Computed values

optB88-vdW gives MnPt in Pmma a calculated E_gap of 0.00 eV. Measurements on MnPt (P4/mmm) find a band gap of 0 eV (metallic, no gap). TASK gives InSb₃S₂Te₄ in #6 a calculated minimum direct energy gap of 1.064 eV. MACE-MPA-0 (machine-learned potential) predicts that Li₂HSbS₄ in #1 has an enthalpy of formation of -0.58 eV atom⁻¹. vdW-DF3-opt1 gives Ru₄Hf₃Ge₄ in #71 a N(E) within ~0.4 eV of E_F of 0.655 states/eV per atom. SG4 gives C₆H₁₈Si₂S in #15 a calculated minimum direct energy gap of 4.851 eV. GGA-PBEsol gives Sn₃FeMn₂ in #65 a lowest optical phonon frequency at Γ (imaginary shown as negative) of 101.2 cm-1. BEEF-vdW predicts that Ga₂Ni₂PdRh in #99 has a cell volume per atom of 13.9 Å^3/atom. GFN1-xTB (tight binding) gives Mo₂WTaS₈ in #8 (-2.4% biaxial strain in the (100) plane) a cell volume per atom of 16.4 Å^3/atom. r²SCAN predicts that Pb2MgSn3S6 in C2/m (remark: doubtful) has an electron effective mass of 0.18 m₀. HSE12 gives α-GeTe in R3m (+3% shear strain between [1-100] and [11-20]) a calculated E_gap of 0.55 eV. In the lab, unstrained GeTe (distorted rock salt, R3m) shows a band gap of 0.6 eV. HSE06+D3(BJ) gives Na2Y2SbCl5 in I4/mmm (at 1 GPa) a calculated minimum direct energy gap of 0.748 eV. GGA-PBEsol gives Al₇Cu₆Ni in #10 (remark: doubtful) a N(E) within ~0.4 eV of E_F of 0.237 states/eV per atom. GGA-PBEsol gives SnGa₃Zn₄Sr₂ in #115 (-2.4% biaxial strain in the (110) plane) a cell volume per atom of 20.2 Å^3/atom. r²SCAN gives LuCsCl₂Br₂ in #160 a directionally averaged hole effective mass (harmonic mean) of 1.907 m₀. LAK predicts that Au₃Co₂Ti₃ in #189 (+3.38% shear strain between [11-20] and [0001]) has a N(E) within ~0.2 eV of E_F of 0.653 states/eV per atom. GGA-PBEsol predicts that Hf₇Cd₂O₁₆ in #148 has an electron effective mass of 0.49 m₀.